First-principles data

## VTaO4 [P21/c], (001) surface, 5.0 Å film
r2SCAN+D3(BJ) results
calculated bandgap energy: 0.5 eV

## SrIn₂I₄ [#12]
HSE06 results
calculated bandgap energy: 3.1 eV

## arsenopyrite-type IrN₂
SCAN results
calculated bandgap energy: 0.5 eV

## Ir(0001) slab [#194], 15.5 Å thick
HSE06 results
calculated bandgap energy: 0.0 eV
observed: bulk Ir (Fm-3m): band gap = 0 eV (a metal, no gap)

## Mg3SiS [Imma]
HSE06 results
remark: doubtful: the gap is so narrow that the bands may be crossed or inverted
calculated bandgap energy: 0.1 eV

## roquesite (CuInS₂)
PBEsol+U results
calculated bandgap energy: 0.4 eV
observed: band gap = 1.5 eV (chalcopyrite)

## ZrPo(101̄0) slab [#194], 13.0 Å thick
PBEsol results
calculated bandgap energy: 0.0 eV

## K₃Ag₃As₂ [#166]
r2SCAN results
calculated bandgap energy: 1.4 eV

## Au4InSnSb2 [I4/mmm], (100) surface, 14.1 Å film
HSE06 results
calculated bandgap energy: 0.0 eV

## Y6GaAs2, (10-10) film, about 14 Å thick (on the ordered crystal's own axes)
HSE12s results
calculated bandgap energy: 0.0 eV

## Au₂CuSn₃ [#182]
HSE06 results
calculated bandgap energy: 0.0 eV

## Cs₂TeI₄(101) slab [#139], 6.4 Å thick
HISS results
calculated bandgap energy: 3.0 eV

## CrSn₂ [#70]
r2SCAN results
remark: not the ground state
calculated bandgap energy: 0.0 eV

## Co3Cu [R-3m], (11-20) surface, 7.4 Å film
HISS results
calculated bandgap energy: 0.0 eV

## RbNiBr3 [P63/mmc], (10-10) surface, 6.3 Å film
r2SCAN results
remark: not the ground state
calculated bandgap energy: 1.8 eV

## Pd₃Ag₂Sn(010) slab [#65], 18.4 Å thick
HSE06 results
calculated bandgap energy: 0.0 eV

## Li4SrBi2 [R-3m]
HSE12+SOC results
calculated bandgap energy: 0.5 eV

## Nb₄Co₃Rh [#42]
HSE06 results
calculated bandgap energy: 0.0 eV

## Sb₄STe₅ [#12], 2D sheet, layer count 1
N12-SX results
calculated bandgap energy: 0.9 eV

## YInSe₃(100) slab [#11], 13.9 Å thick
HSE12 results
calculated bandgap energy: 2.9 eV

## AlBiO₄(100) slab [#65], 6.5 Å thick
HISS+SOC results
calculated bandgap energy: 0.9 eV

## Ti6MoFe [Fmmm]
r2SCAN results
calculated bandgap energy: 0.0 eV

## MgCd2Y3PtCu2 [Amm2]
PBEsol results
calculated bandgap energy: 0.0 eV

## HfZrMoZn(110) slab [#216], 9.3 Å thick
r2SCAN+SOC results
calculated bandgap energy: 0.0 eV